Calculated properties

cristobalite-type BPO$_4$ was studied in hybrid DFT (HSE06), where its formation energy equals -2.42 eV per atom.
Cs$_2$MoO$_4$ (Fd$\bar{3}$m, no. 227) was studied in DFT (r2SCAN), where its formation energy equals -2.20 eV per atom. Experiment gives Cs2MoO4 (Pnma) a formation enthalpy of -1514.6 kJ/mol.
CaZr$_2$N$_3$ (Immm, no. 71) was studied in DFT (PBEsol), where its formation energy equals -1.74 eV per atom.
KTiIO$_6$ (P312, no. 149) was studied in r2SCAN+rVV10, where its formation energy equals -1.70 eV per atom.
BaTm$_2$Se$_4$ (Pnma, no. 62) was studied in r2SCAN+rVV10, where its formation energy equals -2.31 eV per atom.
MoP$_2$ (C2/m, no. 12) was studied in DFT (r2SCAN), where its formation energy equals -0.52 eV per atom.
Within DFT (r2SCAN), Ag$_2$WO$_4$ (P1, no. 1) is found to have a formation energy of -1.38 eV per atom. When Ag2WO4 (phase not stated) is measured, the formation enthalpy is -221.2 kcal/mol, or -1.37 eV/atom (298 K).
Au$_2$TlPb$_2$Sn (P$\bar{4}$m2, no. 115) was studied in DFT (PBEsol), where its formation energy equals -0.04 eV per atom.
Within r2SCAN+rVV10, HfTe$_2$Se (P2$_1$/m, no. 11) is found to have a formation energy of -0.88 eV per atom.
Within DFT (r2SCAN), Cs$_2$ZrSeCl$_4$ (Cmcm, no. 63) is found to have a formation energy of -2.15 eV per atom.
Ti$_2$CO (R$\bar{3}$m, no. 166) was studied in r2SCAN+rVV10, where its formation energy equals -1.90 eV per atom.
Within DFT (r2SCAN), Mg(ClO$_2$)$_2$ (P$\bar{1}$, no. 2) is found to have a formation energy of -0.69 eV per atom.
PbAs2O6 (P-31m) was studied in DFT (r2SCAN), where its formation energy equals -1.39 eV per atom.
Within DFT (PBEsol), Ni$_3$Be$_2$Si$_3$ (R3m, no. 160) is found to have a formation energy of -0.48 eV per atom.
Within DFT (r2SCAN), BaBe$_2$N$_2$ (I4/mcm, no. 140) is found to have a formation energy of -1.15 eV per atom.
KYNi$_2$Te$_4$ (P4mm, no. 99) was studied in r2SCAN+rVV10, where its formation energy equals -0.70 eV per atom.
PdCdSb (F$\bar{4}$3m, no. 216) was studied in r2SCAN+rVV10, where its formation energy equals -0.37 eV per atom.
Within r2SCAN+rVV10, Lu$_2$SnTe$_4$ (Fd$\bar{3}$m, no. 227) is found to have a formation energy of -1.08 eV per atom.
Within DFT (r2SCAN), K2SbO2(PO4) (Cmcm) is found to have a formation energy of -2.14 eV per atom.
Within r2SCAN+rVV10, NaBeN (P4/nmm) is found to have a formation energy of -0.70 eV per atom.
Within DFT (r2SCAN), Mg3Ti5C2O4 (R3m) is found to have a formation energy of -1.98 eV per atom.
Within DFT (r2SCAN), perovskite CaPdH3 (Pm-3m) is found to have a formation energy of -0.58 eV per atom.
CsNbB$_2$O$_6$ (Pmn2$_1$, no. 31) was studied in DFT (r2SCAN), where its formation energy equals -2.71 eV per atom.
cubic SrF$_2$ (Fm$\bar{3}$m, no. 225) was studied in hybrid DFT (HSE06), where its formation energy equals -4.08 eV per atom. Experimentally, SrF2 (Fm-3m) has a formation enthalpy of -1218 kJ/mol, or -4.208 eV/atom (298 K).
Within DFT (r2SCAN), Li$_2$CdGe$_3$ (I$\bar{4}$2d, no. 122) is found to have a formation energy of -0.20 eV per atom.
Within DFT (r2SCAN), NaZnN (P4/nmm, no. 129) is found to have a formation energy of -0.05 eV per atom.
ErCd$_2$Ga (Cmcm, no. 63) was studied in DFT (r2SCAN), where its formation energy equals -0.39 eV per atom.
ordered Rb₀.₅K₀.₅IO₃ (R3m) was studied in DFT (r2SCAN), where its formation energy equals -0.99 eV per atom.
BiBr$_3$ (R$\bar{3}$, no. 148) was studied in r2SCAN+rVV10, where its formation energy equals -0.82 eV per atom. Experiment gives BiBr3 (P21/c) a formation enthalpy of -276 kJ/mol (at 298 K).
Within DFT (r2SCAN), RaWO4 (I41/a) is found to have a formation energy of -2.83 eV per atom.
TaSeS (R3m, no. 160) was studied in DFT (r2SCAN), where its formation energy equals -1.05 eV per atom.
HgTl$_4$P$_2$ (R$\bar{3}$m, no. 166) was studied in DFT (r2SCAN), where its formation energy equals 0.14 eV per atom.